SrCu2O3 in Cmmm, +3.6% shear strain between [001] and [010]; MVS; calculated band gap Eg: 0.00 eV
Au5Cu3 in I4mm, at 8 GPa; HSE03; calculated band gap Eg: 0.00 eV
Ti2CoNiGe2 in Pmc21, on the lattice of Ti2CoIrGe2; HSE06; calculated band gap Eg: 0.00 eV
C13H6S12 in P-1, at 0.5 GPa; HSE12; calculated band gap Eg: 2.01 eV
cubic STO; HSE06; calculated band gap Eg: 3.20 eV; vs experimental value: band gap = 3.25 eV (cubic perovskite)
W3Co4Ag in P3m1, on the lattice of Ti3Co4Ag; PBEsol+DMFT; calculated band gap Eg: 0.00 eV
C8H20AsLiO4 in C2/c, at 12 GPa; HSE06+D3(BJ); calculated band gap Eg: 0.90 eV
Y2FeAu in P4/mmm, -0.75% biaxial strain in the (001) plane; HSE06; calculated band gap Eg: 0.00 eV
ordered In0.125Ga0.375Al0.5As in C2, at 3 GPa; HSE06; calculated band gap Eg: 1.78 eV
C6H3Cl3 in C2/c, at 3 GPa; HSEsol; calculated band gap Eg: 4.21 eV
Mg2Cu3SbO6 in R-3c, -1.6% biaxial strain in the (10-10) plane; N12-SX; calculated band gap Eg: 2.66 eV
LiTiPb2O6 in I4/m; HSE06; calculated band gap Eg: 0.00 eV
Li7BiO6 in R3; PBE0; calculated band gap Eg: 4.46 eV
ordered Ge0.875Si0.125 in P-4m2, +2% uniaxial strain along [100], other dimensions held; r2SCAN; calculated band gap Eg: 0.26 eV
molybdenum diphosphide in Pa-3; HSE06; calculated band gap Eg: 0.00 eV; vs experimental value: MoP2 (orthorhombic Cmc21): band gap = 0 eV (metallic, no gap)
InAlSb2 in R3m, -1% biaxial strain in the (0001) plane; mBJ; calculated band gap Eg: 1.03 eV